Calculated properties

Q: What does PET-OMAD-S (machine-learned potential) give for AlBP2 in R3m, No. 160?
A: The enthalpy of formation is -0.22 eV atom⁻¹.

Task: estimate the GGA-PBEsol result for B2 NiAl in Pm-3m.
Answer: elastic modulus C44 128.7 GPa, νH 0.305, isotropic aggregate VP 6.759 km/s, transverse sound velocity vt of the polycrystalline aggregate 3.582 km/s and Debye temperature from elastic wave velocities 524.6 K
As measured, it has a C44 of 116 GPa and a Poisson's ratio of 0.313 (polycrystal, 295 K).

Task: estimate the WC result for SnSi3 in P3m1 (on the lattice of GeSi3).
Answer: computed band-gap energy 0.00 eV

Task: estimate the LDA result for KH in Fm-3m.
Answer: νH 0.210, isotropic aggregate VP 4.590 km/s, transverse sound velocity vt of the polycrystalline aggregate 2.781 km/s and Debye temperature from elastic wave velocities 334.9 K

Q: What does GGA-PBE give for cubic BAs (+0.75% biaxial strain in the (001) plane)?
A: The average volume per atom is 14.2 Å³/atom.
Measurements on unstrained BAs (F-43m) find a volume of 13.63 Å³/atom (diffraction).

Q: What does PW91 give for V2Ta Laves phase in Fd-3m, No. 227?
A: The electronic density of states near the Fermi level (within about 0.2 eV) is 1.361 states/eV per atom.

Q: What does GGA-PBEsol give for TaZrC2 in P4/nmm, No. 129 (2 + 2 superlattice)?
A: The average volume per atom is 11.8 Å³/atom.

Q: What does r²SCAN give for AlRu2Ta3 in P4/mmm, No. 123 (remark: without LO-TO splitting)?
A: The highest Γ-point phonon frequency is 291 1/cm.

Q: What does mBJ give for zinc-blende CdTe?
A: The average electron effective mass is 0.14 m_e.
In experiments on it, the electron mass is 0.11 m_e (zincblende, 300 K).

Task: estimate the AM05 result for VCr3 in Fm-3m.
Answer: electronic density of states near the Fermi level (within about 0.4 eV) 0.595 states/eV per atom

Task: estimate the GGA-PBEsol result for Rh2CaP2 in I4/mmm, No. 139.
Answer: crystal density 6.684 g/cm³, mean distance to the closest neighbouring atom 2.450 Å, unit cell dimension a 3.981 Å, c-axis lattice parameter 9.652 Å and average Ca-site bond length (20 nearest neighbors) 3.232 Å
As measured, it has a = 4.018, c = 9.655 Å (ThCr2Si2-type collapsed tetragonal, single crystal, X-ray diffraction).

Q: What does GGA-PBEsol give for Ca3TlCd2 in P-3m1?
A: The crystal density is 5.627 g/cm³, the mean distance to the closest neighbouring atom is 3.269 Å, the unit cell dimension a is 5.342 Å, the c-axis lattice parameter is 6.561 Å, the mean bond length at the Tl site for 8-fold coordination is 3.274 Å and the mean bond length at the Cd site for 8-fold coordination is 3.275 Å.